Simulation summary

CrF5Rb2 (space group P4/mmm), biaxial ε_∥ = +4.5%, (001) plane
functional: DFT (PBEsol)
computed band gap: 1.62 eV

Hf2NZn (space group P6_3/mmc), under 6 GPa pressure
functional: DFT (PBEsol)
computed band gap: 0.00 eV

NbSb (space group P2_13)
functional: PBEsol+DMFT
computed band gap: 0.00 eV

BGe (space group Iba2), lattice parameters set to GeC values
functional: optB88-vdW
computed band gap: 0.00 eV

chalcopyrite ZnSnP2 (space group I-42d), +1.5% uniaxial strain along [110]
functional: HISS+SOC
computed band gap: 1.98 eV
expt.: unstrained ZnSnP2 (I-42d): band gap = 1.45 eV (298 K)

beta-N4Sn3 (space group P6_3/m)
functional: r2SCAN meta-GGA
computed band gap: 0.53 eV
expt.: N4Sn3 (γ, spinel, Fd-3m): band gap = 1.6 eV (direct, approximate)

RbYS2 (space group R3m)
functional: DFT (PBEsol)
computed band gap: 2.30 eV
expt.: RbYS2 (R-3m): optical gap = 4.04 eV (at room temperature, from photoluminescence excitation spectra, on an Eu-doped single crystal)

Ni5Si (space group C2/m)
functional: WC
computed band gap: 0.00 eV